First-principles data

ZnVSi2O6 in C2/c by r²SCAN+U → maximum spin moment within an atomic sphere 2.26 μ_B
PbMn3I8 in R-3m by r²SCAN+U+rVV10 → maximum spin moment within an atomic sphere 4.65 μ_B
low-temperature tetragonal La2NiO4 by r²SCAN+U → maximum spin moment within an atomic sphere 1.61 μ_B, splitting between spin-up and spin-down bands averaged over the top 1 eV of filled states 0.005 eV, average spin splitting within 1 eV above the conduction band minimum 0.006 eV, energy difference E_non-AM − E_AM between the most stable non-altermagnetic and altermagnetic orders 0.0 meV per magnetic atom; vs experiment: ordered moment 1.7 μB (for Ni, roughly)
TaCoPd2 in Amm2 by DFT-r2SCAN → maximum spin moment within an atomic sphere 1.51 μ_B, energy difference E_non-AM − E_AM between the most stable non-altermagnetic and altermagnetic orders -30 meV per magnetic atom
YCo3 in R-3m by DFT-r2SCAN → maximum spin moment within an atomic sphere 1.92 μ_B
CsMnH3 in P63/mmc by DFT-r2SCAN → maximum spin moment within an atomic sphere 3.56 μ_B, energy difference E_non-AM − E_AM between the most stable non-altermagnetic and altermagnetic orders -1.7 meV per magnetic atom
RbCr(SeO4)2 in P-3 by DFT-r2SCAN → maximum spin moment within an atomic sphere 2.41 μ_B
BiMnIrO6 in P42nm by r²SCAN+U → maximum spin moment within an atomic sphere 3.62 μ_B, energy difference E_non-AM − E_AM between the most stable non-altermagnetic and altermagnetic orders -4.8 meV per magnetic atom
KUH2Br8 in P-1 by r²SCAN+rVV10 → maximum spin moment within an atomic sphere 1.20 μ_B
CmTiO3Cl in C2/m by DFT-r2SCAN → maximum spin moment within an atomic sphere 6.26 μ_B
Sc4FeAl in C2/c by DFT-r2SCAN → maximum spin moment within an atomic sphere 2.11 μ_B
Rb2ReBr5F in I4mm by r²SCAN+rVV10 → maximum spin moment within an atomic sphere 1.33 μ_B
UOBr3 in P42/mnm by r²SCAN+rVV10 → maximum spin moment within an atomic sphere 0.93 μ_B, energy difference E_non-AM − E_AM between the most stable non-altermagnetic and altermagnetic orders -8.3 meV per magnetic atom
Mg6CrN5 in P63/mcm by DFT-r2SCAN → maximum spin moment within an atomic sphere 0.71 μ_B
MnFe2 in C2/m by DFT-r2SCAN → maximum spin moment within an atomic sphere 3.28 μ_B
HfTiMoCo in F-43m by DFT-r2SCAN → maximum spin moment within an atomic sphere 0.82 μ_B
MnGeO in Imm2 by DFT-r2SCAN → maximum spin moment within an atomic sphere 3.89 μ_B
Ag(AsF6)F in Imma by DFT-r2SCAN → maximum spin moment within an atomic sphere 0.47 μ_B, splitting between spin-up and spin-down bands averaged over the top 1 eV of filled states 0.014 eV, average spin splitting within 1 eV above the conduction band minimum 0.012 eV, energy difference E_non-AM − E_AM between the most stable non-altermagnetic and altermagnetic orders 0.0 meV per magnetic atom
Cr3Pd12Al in P4/mmm by DFT-r2SCAN → maximum spin moment within an atomic sphere 3.45 μ_B
Mg2Ir3Zn in P63/mmc by DFT-r2SCAN → maximum spin moment within an atomic sphere 0.30 μ_B
Yb2O2(CO3) in Cmcm by DFT-r2SCAN → maximum spin moment within an atomic sphere 0.91 μ_B, splitting between spin-up and spin-down bands averaged over the top 1 eV of filled states 0.003 eV, average spin splitting within 1 eV above the conduction band minimum 0.00 eV, energy difference E_non-AM − E_AM between the most stable non-altermagnetic and altermagnetic orders 0.0 meV per magnetic atom
KCr5S8 in C2/m by DFT-r2SCAN → maximum spin moment within an atomic sphere 2.73 μ_B
Sr3RhAmO6 in R-3c by DFT-r2SCAN → maximum spin moment within an atomic sphere 5.37 μ_B
Cu3ZnW4O16 in P1 by r²SCAN+U → maximum spin moment within an atomic sphere 0.74 μ_B
KFeVS3 in P21/m by DFT-r2SCAN → maximum spin moment within an atomic sphere 3.06 μ_B
CrO(PO4) in Cc by r²SCAN+U → maximum spin moment within an atomic sphere 0.82 μ_B, energy difference E_non-AM − E_AM between the most stable non-altermagnetic and altermagnetic orders -3.9 meV per magnetic atom
UCu5 in F-43m by DFT-r2SCAN → maximum spin moment within an atomic sphere 2.19 μ_B; vs experiment: ordered moment 0.9 μB (for U, 4.2 K, neutron powder diffraction)
Zr5Co2Au in I4/mcm by DFT-r2SCAN → maximum spin moment within an atomic sphere 0.67 μ_B
Sc6CuIn3 in P21/m by DFT-r2SCAN → maximum spin moment within an atomic sphere 0.44 μ_B
Nb2Mn3Fe in P63/mmc by DFT-r2SCAN → maximum spin moment within an atomic sphere 2.44 μ_B, energy difference E_non-AM − E_AM between the most stable non-altermagnetic and altermagnetic orders -52 meV per magnetic atom
NaFeF4 in P21/c by r²SCAN+U → maximum spin moment within an atomic sphere 4.02 μ_B, splitting between spin-up and spin-down bands averaged over the top 1 eV of filled states 0.011 eV, average spin splitting within 1 eV above the conduction band minimum 0.002 eV, energy difference E_non-AM − E_AM between the most stable non-altermagnetic and altermagnetic orders 0.0 meV per magnetic atom
NiAu2GaO4 in P-3m1 by r²SCAN+U → maximum spin moment within an atomic sphere 1.45 μ_B